| compound | space group | case | experiment | functional | remark | result |
|---|---|---|---|---|---|---|
| ZnSiN2 (zinc silicon nitride) | P3m1 | (11-20) face, 6.1 Å film | - | HSE06@PBE | - | IP 6.39 eV |
| ordered BiSbSe0.5Te2.5 | Cm | 2D slab, 1 layer | - | HSE | doubtful | E_vac − E_CBM 4.26 eV |
| TiCrO4 | Cmmm | (010) surface, 9.7 Å film | - | WC | - | electronic DOS in a window of about ±0.2 eV centered on the Fermi energy 0.304 states/eV per atom; spin polarization ratio near the Fermi energy 100 %; largest local magnetic moment (spin contribution) 2.484 Bohr magnetons |
| ordered InP0.4As0.2Sb0.4 | Cm | neutral Sb antisite on the In site (next to 3 P and 1 Sb), 30-atom cell | - | DFT-LDA | - | calculated electronic gap between occupied and empty levels 0.000 eV |
| ordered PbS0.5Se0.5 (100) | P4/nmm | 6.4 Å film | bulk PbS0.5Se0.5 (alloy, Fm-3m): band gap 0.33 eV (300 K) | GGA-PBEsol | - | calculated E_gap 0.52 eV |
| I1 P1 Ti1 | P3m1 | 2D slab, 3 layers | - | DFT-LDA | - | energy of cleavage 0.45 J/m² |
| manganese aluminum boride MAB phase (100) | - | 8.7 Å film | - | GGA-PBE | - | electronic DOS in a window of about ±0.2 eV centered on the Fermi energy 0.528 states/eV per atom; spin polarization ratio near the Fermi energy 26.95 %; largest local magnetic moment (spin contribution) 2.591 Bohr magnetons |
| Cd1 Pd5 Se1 | P4/mmm | - | - | r²SCAN | - | electronic DOS in a window of about ±0.4 eV centered on the Fermi energy 0.336 states/eV per atom |
| Al3 Co1 Cu1 | P3m1 | - | - | GGA-PBEsol | - | electronic DOS in a window of about ±0.2 eV centered on the Fermi energy 0.273 states/eV per atom |
| Al2 Ba1 Te4 (100) | I422 | 12.7 Å film | - | HSE | - | calculated Eg^dir 2.560 eV |
| ordered KLiHf0.5Ti0.5N2 | I-42m | - | - | GGA-PBE | - | electron effective mass 0.73 m_0 |
| ordered In0.5Ga0.5S0.5Se0.5 | P3m1 | 2D slab, 1 layer | - | r²SCAN+D3(BJ) | - | calculated Eg^dir 1.714 eV |
| Ni3S2 | - | (10-11) film, about 8 Å thick, with V for the outermost Ni | - | r²SCAN | - | electron work function 3.76 eV |
| Hf4Tl2Sn | Cmmm | - | - | GGA-PBEsol | - | mean separation ⟨d⟩ between tin and its 12 closest neighbors 3.055 Å |
| ordered Zr0.5Ti0.5Si (010) | Pmc2_1 | 5.1 Å film | - | GGA-PBEsol | - | specific surface energy 2.50 J/m² |
| Ag1 Ni1 (11-20) | P-6m2 | 4.0 Å film | - | GGA-PBEsol | - | electron work function 4.52 eV |
| Cr1 Mn1 P2 S6 | C2 | - | - | rev-vdW-DF2 | - | heat of formation -0.47 eV atom⁻¹ |
| ordered Sn0.5Ge0.5Se0.5Te0.5 | Pm | 2D slab, 1 layer | - | DFT-LDA | doubtful | IP 4.48 eV |
| HfSn2 | - | (0001) film, about 13 Å thick, with Si for the outermost Sn | - | GGA-PBE | - | mean nearest-neighbor separation 2.792 Å; geometric thickness (center to center of the outermost atoms) 9.944 Å; nearest-neighbour separation between a substitutional atom and the host film 2.726 Å |
| Al3 Ga1 In2 P6 | P31m | - | - | GGA-PBEsol | - | heat of formation -0.41 eV atom⁻¹ |
| Al3 Ga2 In1 N6 | Cm | - | - | HSE | - | calculated E_gap 3.19 eV |
| WSe2 | - | sheet | - | PW91 | - | E_vac − E_CBM 3.46 eV |
| ordered Mg0.5Cd0.5Se (11-20) | P3m1 | 4.3 Å film | - | HSE06@PBE | - | calculated Eg^dir 3.425 eV |
| Pd2TeSe3 | P21 | - | - | r²SCAN | - | calculated Eg^dir 0.958 eV |
| C6 Ge2 Si1 Sn3 (010) | Cm | 10.2 Å film | - | GGA-PBE | - | calculated E_gap 0.59 eV |
| Ge1 N8 Si4 Zr1 | I-4 | - | - | r²SCAN+rVV10 | - | calculated widest gap in the density of states around EF 2.949 eV; calculated electronic gap between occupied and empty levels 2.949 eV |
| ordered YTa0.5Nb0.5O4 | Immm | - | - | GGA-PBE | doubtful: the cell and its end members may not have kept one structure | E_mix (ref. YTaO4 and YNbO4, both Cmmm) 0.004 meV per atom |
| delta-titanium nitride | - | Ta dopant on a Ti site, 1 in 16 | - | DFT-LDA | doubtful: it includes the strain energy of another functional's geometry | ΔE_sub 1.59 eV |
| Ge2SiN4 | I-42d | neutral Si vacancy, 28-atom cell, from the pure elements | - | PET-OMat-S (machine-learned potential) | - | ΔEf 10.08 eV |
| C1 N4 Si2 (100) | Aea2 | 5.5 Å film | - | GGA-PBEsol | - | E_vac − E_CBM 2.89 eV |
| Sb2Se3 (antimony selenide) | Pnma | 2D slab, 1 layer | - | r²SCAN+D4 | doubtful: it includes the strain energy of another functional's geometry | heat of formation -0.19 eV atom⁻¹ |
| ordered ZnS0.25Se0.5Te0.25 | Pmm2 | As dopant on a Te site, 1 in 4 | - | GGA-PBE | - | calculated widest gap in the density of states around EF 0.989 eV; calculated electronic gap between occupied and empty levels 0.000 eV |